At the r2SCAN+U level, MoO6Si2 (space group C2/c) shows a mass per unit volume of 3.73 g/cm³ and an energy relative to competing phases of 85 meV/atom.
According to r2SCAN+DMFT at 600 K with a fixed double counting, Co3Ga2La (space group P6/mmm) (remark: with mostly assumed scattering) has a κ_e(600 K) from paramagnetic DMFT of 22.7 W/mK.
At the r2SCAN+rVV10 level, the (103) surface of Zn2SnO4 (space group P4122) (remark: may be polar) shows a surface energy of 1.62 J m⁻².
At the r2SCAN level, the (211) surface of LiAlTe2 (space group I-42d) shows a surface energy of 0.47 J m⁻².
At the strained cells' levels (r2SCAN, without spin-orbit coupling) level, K2PtS2 (space group Immm) (temperature: 600, bands: hse06, carriers: electrons, doping: 19) shows a deformation potential Ξ of the conduction band of 1.4 eV.
According to BEEF-vdW, AlS6Sm3 (space group Cmc21) (remark: 4f levels left out) has a calculated smallest valence-to-conduction band separation at the same k-point of 2.31 eV and a calculated SOC-corrected band gap of 2.29 eV.
At the r2SCAN level, LiSScSe (space group R3m) shows an E_f of -1.92 eV per atom.
According to r2SCAN, Hf2Ho2O7 (space group Fd-3m) has a B_0 of 187 GPa.
At the HSE06 level, RbGe3As3 (space group Pnma) shows a net magnetic moment μ of 0.00 μB per atom.
According to HSE06, AgGaSTe (space group Cc) has an E_f of -0.49 eV per atom.
According to r2SCAN+rVV10, GaS2 (space group P-1) has a shear modulus G of 16 GPa and an elastic modulus (E) of 39 GPa.
According to r2SCAN+rVV10, the (001) facet of BBiS4Sr (space group C2/m) has a surface energy of 0.26 J m⁻².
At the r2SCAN level, elpasolite-type F6GaK2Na (space group Fm-3m) shows a Debye-averaged speed of sound of 3.34 km/s, a maximum sound velocity over all directions of 5.57 km/s, a min. single-crystal sound speed (all directions) of 2.78 km/s, an acoustic impedance Z (polycrystal) of 17.9 MRayl and a κ_min (Cahill, 300 K) of 0.97 W/mK.
According to r2SCAN+rVV10, SSb4Y5 (space group I4/m) has a shear modulus G of 45 GPa and an elastic modulus (E) of 110 GPa.
At the DD-RSH-CAM with spin-orbit coupling level, stannite Cu2SiTe4Zn shows a calculated band gap of 0.96 eV. Measurements on Cu2SiTe4Zn (I-42m) find a band gap of 1.47 eV (tetragonal).
At the r2SCAN level, C3TaTi2 (space group Pnma) shows a V/N of 10.5 A^3/atom.
At the r2SCAN level, orthorhombic Gd2O7Si2 (space group Pnma) shows a V/N of 13.2 A^3/atom. As measured, Gd2O7Si2 (P-1) has a volume of 12.29 Å³/atom (diffraction).
According to r2SCAN+U+rVV10, RhBr3 (space group P63/mcm) has an E_f of -0.51 eV per atom. Experiment gives RhBr3 (C2/m) a formation enthalpy of -50 kcal/mol (298 K).
At the r2SCAN+rVV10 level, Ba2BiInO6 (space group Fm-3m) shows a shear modulus G of 83 GPa and an elastic modulus (E) of 207 GPa.
According to r2SCAN, the (11-20) facet of O11SrTa4 (space group P6322) has a surface energy of 1.17 J m⁻².
At the r2SCAN level, ScPd3Sn (space group Cmcm) shows a V/N of 16.9 A^3/atom.
At the r2SCAN level, InNa6Tl3 (space group P21/m) shows an E_f of -0.14 eV per atom.
At the Meep, on r2SCAN+U with the gap of HSE06 level, BCu2GaO5 (space group P21/c) shows a polarization extinction ratio (PER) of the wire grid at 248 nm of 7.0 dB and a wire-grid polarizer transmittance at 248 nm of 75 %.
According to HSE06, AlSe3Si (space group P-31m) has a calculated smallest valence-to-conduction band separation at the same k-point of 3.00 eV.